DFT results

formula  symmetry  case  method  cell volume per atom [Å^3/atom]  lab value
thallium(I) telluride (Tl<sub>2</sub>Te)  P-3m1, #164  -  HSE06 hybrid DFT  38  Tl2Te (C2/c): volume = 32.68 Å³/atom (293 K, diffraction)
Ni<sub>3</sub>La<sub>2</sub>P<sub>4</sub>  P-4m2, #115  -  PET-OMat-S (machine-learned potential)  17  -
PtK<sub>2</sub>S<sub>2</sub>  Cmc2<sub>1</sub>, #36  under 1 GPa  vdW-DF3-opt1  23  PtK2S2 (Immm) at ambient pressure: volume = 23.82 Å³/atom (diffraction)
ordered HgSe<sub>0.25</sub>Te<sub>0.75</sub>  Amm2, #38  -  Stillinger-Weber (force field)  32  -
2H-tungsten disulfide  -  under uniaxial strain of -3% in the [1-100] direction  r2SCAN+D3(BJ)  18  unstrained WS2 (P63/mmc): volume = 17.68 Å³/atom (diffraction)
ordered Ga<sub>0.5</sub>Al<sub>0.5</sub>P  Cm, #8  -  HISS  20  -
silicon disulfide (SiS<sub>2</sub>)  P4<sub>2</sub>/mnm, #136  -  rev-vdW-DF2  18  SiS2 (I-42d): volume = 21.34 Å³/atom (diffraction)
L12 zirconium trialuminide  Pm-3m, #221  -  PET-OMAD-S (machine-learned potential)  17  ZrAl3 (I4/mmm): volume = 17.34 Å³/atom (diffraction)
Ga<sub>2</sub>AlLi<sub>3</sub>O<sub>6</sub>  P-31m, #162  -  MACE-MPA-0 (machine-learned potential)  9  -
Ti<sub>2</sub>MoZrSi<sub>4</sub>  Pm, #6  -  r2SCAN meta-GGA  15  -
ordered Mg<sub>0.5</sub>Zn<sub>0.5</sub>S  R3m, #160  -  DFT-LDA  20  -
Fe<sub>2</sub>LaGe<sub>2</sub>  I4/mmm, #139  -  MACE-MPA-0 (machine-learned potential)  18  -
Al4N2PSb  Pm  -  DFT-LDA  16  -
PtSiS  Pca2<sub>1</sub>, #29  -  GGA-PBEsol  16  -
ordered CdS<sub>0.25</sub>Se<sub>0.75</sub>  I-42m, #121  -  PET-OMat-S (machine-learned potential)  29  -
Ta7Pt  I4/mmm  -  r2SCAN+SOC  17  -
Cu<sub>3</sub>ZrS<sub>4</sub>  P-43m, #215  -  DFT-LDA  20  -
K2CaH3F  Immm  -0.5% biaxial strain in the (001) plane  DFT-LDA  17  -
Ga<sub>5</sub>Ti<sub>3</sub>  Pmmm, #47  -  r2SCAN+SOC  15  -
CdMgSi<sub>2</sub>As<sub>4</sub>  I-4, #82  under uniaxial strain of -1.2% in the [110] direction  r2SCAN meta-GGA  24  -
RbGeAs  P3m1, #156  -  SCAN+rVV10  29  -
Zn<sub>4</sub>HgS<sub>2</sub>Se<sub>3</sub>  R3m, #160  -  SG4  22  -
Mo<sub>4</sub>TaN<sub>5</sub>  Amm2, #38  -  AM05  10  -
Sn<sub>2</sub>ZnMgP<sub>3</sub>Sb  P1, #1  -  GGA-PBEsol  25  -
ordered Ba<sub>2</sub>Sb<sub>0.75</sub>As<sub>0.25</sub>  Amm2, #38  -  r2SCAN+SOC  42  -
Be4Te3O  P-43m  -  GGA-PBEsol  17  -
V<sub>2</sub>Ta<sub>2</sub>GeSi  P4mm, #99  -  HSEsol  14  -
SnGe12Si3  P3m1  +1.5% biaxial strain in the (0001) plane  DFT-LDA  23  -
half-Heusler PtTiGe  -  biaxially strained by +3% in the (110) plane  mBEEF  18  -
In<sub>6</sub>PSb<sub>5</sub>  C222, #21  -  GGA-PBEsol  33  -
NiLaSb  P6<sub>3</sub>/mmc, #194  -  r2SCAN+rVV10  24  -
Be<sub>3</sub>HgS<sub>2</sub>Se<sub>2</sub>  Pmm2, #25  biaxially strained by +1.6% in the (001) plane  DFT-LDA  18  -